DFT results

## tetragonal TiV2Ir (P4_2/mmc), neutral antisite vanadium on the Ir sublattice, 32-atom cell, from the pure elements
HSE06 hybrid DFT results
remark: doubtful: it includes the strain energy of another functional's geometry
E_form: 2.86 eV

## monoclinic ordered In0.6Al0.4As0.2Sb0.8 (C2), substitutional P on the Sb site (site 3 of 4), 1 in 12
HSE06 hybrid DFT results
ΔE_sub: -0.40 eV

## hexagonal Ti4AlSiN2 (P-6m2)
r²SCAN+D3(BJ) results
volume: 12.4 Å3/atom

## rhombohedral NiAgF2 (R-3m)
r2SCAN meta-GGA results
remark: doubtful
near-Fermi-level density of states (DOS, window half-width ≈ 0.2 eV): 0.134 states/eV per atom
spin polarisation of the electronic states near the Fermi level: -49.76 %

## tetragonal Ti2CuAu3 (P4mm)
PET-OMat-S (machine-learned potential) results
volume: 16.3 Å3/atom

## tetragonal YVO4 (I4_1/amd)
r2SCAN meta-GGA results
K0: 141 GPa
observed: bulk modulus = 130 GPa (powder, high-pressure X-ray diffraction in nitrogen)

## ThFe2Ge2 (I4/mmm), Si substituting for Ge, 1 in 10
PET-MAD-S 1.6 (machine-learned potential) results
ΔE_sub: -0.59 eV

## monoclinic La2Ni3Si2 (C2/m), (001) facet, 5.9 Å film
GGA-PBEsol results
near-Fermi-level density of states (DOS, window half-width ≈ 0.2 eV): 0.779 states/eV per atom

## SrYAgSTe2 (Cmcm), (010) surface, 7.1 Å film
HISS results
calculated band gap Eg: 2.04 eV

## orthorhombic Ta4NbAu (Amm2)
MS-PBEl results
near-Fermi-level density of states (DOS, window half-width ≈ 0.4 eV): 0.874 states/eV per atom

## monoclinic ScSb5Se6Te3 (Cm), atomically thin sheet, 1 layer
HSE06+D3 results
calculated band gap Eg: 1.31 eV

## tetragonal ordered Cd0.25Hg0.75Se (I-42m), substitutional Bi on the Se site, 1 in 16
r2SCAN meta-GGA results
cell parameter a: 6.173 Å
lattice parameter c: 12.55 Å
⟨dNN⟩ (dopant site, 4-fold coordination): 2.836 Å
relative change in volume per atom: 1.562 %

## cubic V15Ru (Pm-3m), substitutional Fe on the vanadium site (site 4 of 4), 1 in 30
GGA-PBEsol results
ΔE_sub: -0.59 eV

## trigonal Ir2Pt (P-3m1)
PET-OMAD-S (machine-learned potential) results
volume: 14.4 Å3/atom

## trigonal ordered LiBa0.5Sr0.5Bi (P-3m1), (11-20) facet, 7.4 Å film
GGA-PBEsol results
ionization potential (IP): 3.51 eV

## Nb5WC3 (P3m1), Cr substituting for W, 1 in 4
BEEF-vdW results
near-Fermi-level density of states (DOS, window half-width ≈ 0.4 eV): 0.473 states/eV per atom